With DFT-PBEsol, we obtain for AuLaPt2 in P4/mmm a frequency of the lowest Γ-point optical mode (negative values denote imaginary frequencies) of 80.90 1/cm.
Calculations on rhombohedral BTO with DFT-PBEsol yield a frequency of the lowest Γ-point optical mode (negative values denote imaginary frequencies) of 163.4 1/cm, an average lattice thermal conductivity at 300 K of 6.400 W/m·K, a κL (⊥ c, 300 K) of 6.487 W/m·K, a lattice thermal conductivity parallel to c (300 K) of 6.225 W/m·K and a directionally averaged lattice thermal conductivity at 300 K without isotope scattering of 6.424 W/m·K. In experiments on BaTiO3 (P4mm), the thermal conductivity is 6 W/(m K) (300 K), the thermal conductivity is 3.9 W/(m K) (single crystal, in the basal plane, 295 K, frequency-domain thermoreflectance) and the thermal conductivity is 2.7 W/(m K) (single crystal, along c, 295 K, scanning thermal microscopy).
With DFT-PBEsol, we obtain for Ag4Au in I4/m a frequency of the lowest Γ-point optical mode (negative values denote imaginary frequencies) of 92.97 1/cm.
With DFT-PBEsol, we obtain for Ba3NiO4 in R-3c (+2.4% uniaxial strain along [11-20], other dimensions held) a frequency of the lowest Γ-point optical mode (negative values denote imaginary frequencies) of 56.02 1/cm.